DFT results

Ti3NiS6 (R-3), -1.5% uniaxial strain along [1-100] by PET-OMAD-S (machine-learned potential) → volume 16 Å³ per atom [observed: unstrained Ti3NiS6 (R-3): volume 16.95 Å³/atom (diffraction)]
Hf2InN (P6_3/mmc) by PBEsol → volume 16 Å³ per atom
HfZrSbAs (P-3m1) by PBEsol → volume 21 Å³ per atom
WRu5Si4 (P4/mmm) by HSE06 → volume 13 Å³ per atom
Cd4SnSe5 (I4/mmm) by BEEF-vdW → volume 25 Å³ per atom
MgHf3Ir2NiIn2 (Amm2) by HSE12s → volume 18 Å³ per atom
Na2Zn2BiAs (P-4m2) by HSE06 → volume 24 Å³ per atom
Ni8PdAu3 (P-6m2) by PBEsol → volume 13 Å³ per atom
orthorhombic AgCNS (Pnnm), -1% uniaxial strain along [001] by PET-MAD-S 1.6 (machine-learned potential) → volume 20 Å³ per atom [observed: unstrained AgCNS (Pnnm): volume 20.16 Å³/atom (diffraction)]
Ru4CuAl5 (P4/mmm), uniaxially strained by +3% along [100] by PET-OMAD-S (machine-learned potential) → volume 13 Å³ per atom
Ga2B3N5 (Cm), (010) plane strained biaxially by -1.5% by PET-MAD-S 1.6 (machine-learned potential) → volume 8 Å³ per atom
Nb3V3Fe2 (C2/m) by PBEsol → volume 14 Å³ per atom